Simulation summary

Crystal  Symmetry  System  Theory  Remark  Result  experiment
W2Ag  Fmmm  (010) surface, 6.6 Å film  MACE-MPA-0 (machine-learned potential)  -  surface formation energy 1.8 J/m²  -
ordered In0.8Al0.2P0.2As0.8  R3m  -  PBE+D3  doubtful: it includes the strain energy of another functional's geometry  formation energy per atom -0.3 eV atom⁻¹  -
Rb4HCl3(1 1 0)  P4/mmm  16.1 Å thin film  PBE+D3(BJ)  -  VBM depth below vacuum 3.9 eV  -
SnO  Pmn2_1  -  PET-MAD-S 1.6+D3(BJ) (machine-learned potential)  -  atomic volume 19 Å^3/atom  SnO (P4/nmm): volume 17.48 Å³/atom (diffraction)
YSi2NbO8  I-4  F substituting for O (site 1 of 2), 1 in 16  GGA-PBEsol  -  a-axis length 4.800 Å; cell parameter along the c axis 10.57 Å; mean shortest interatomic distance from the doping site 1.962 Å; lattice volume change on a per-atom basis 2.486 %  -
Al2InP3(11-20)  P3m1  8.0 Å thin film  MACE-MPA-0 (machine-learned potential)  -  surface formation energy 0.7 J/m²  -
B1 KCl  -  neutral Cl vacancy, in the chlorine-rich limit, using a cell of 32 atoms  GGA-PBEsol  doubtful: it includes the strain energy of another functional's geometry  energy of formation 5.1 eV  -
Ga2AlInO6  R3  -  AM05  -  electron band mass 0.25 m_e  -